Calculated properties

crystal	space group	system	theory	remark	highest Γ-point phonon frequency [cm⁻¹]	experiment
SiC7	P-43m, no. 215	(001) biaxial strain, ε = +2%	DFT (PBE)	without LO-TO splitting	1179	-
LaHfN2	P4/mmm	-	PET-OMat-S (machine-learned potential)	without LO-TO splitting	499	-
ordered Mg0.4Zn0.6O	I-4m2, no. 119	-	MACE-MPA-0+D3(BJ) (machine-learned potential)	without LO-TO splitting	599	-
GeSb2Se4	-	freestanding sheet	MACE-MPA-0 (machine-learned potential)	without LO-TO splitting	215	-
Sr2HfGeO6	Fm-3m	-	MACE-MPA-0+D3(BJ) (machine-learned potential)	without LO-TO splitting	804	-
K2GaBO4	F-43m, no. 216	P = 7.5 GPa	DFT (PBEsol)	without LO-TO splitting	1105	-
TiO2	P6222	-	DFT (r2SCAN)	without LO-TO splitting	990	TiO2 (rutile, P42/mnm): highest zone-centre phonon 826 cm⁻¹ (Raman)
PbSi2Ge3	I-4m2, no. 119	lattice fixed to that of SnSi2Ge3	DFT (PBEsol)	without LO-TO splitting	385	-
Cd2Zn3SeTe4	Imm2	-	Stillinger-Weber (force field)	without LO-TO splitting	294	-
Li3SbO4 (lithium orthoantimonate)	P-43m, no. 215	-	MACE-MPA-0+D3(BJ) (machine-learned potential)	without LO-TO splitting	766	-
hcp zirconium	-	-	DFT (PBEsol)	without LO-TO splitting	159	-
Tl2PdCl4	P4/mmm, no. 123	-	DFT (r2SCAN)	without LO-TO splitting	314	highest zone-centre phonon 325.5 cm⁻¹ (powder, far-infrared absorption)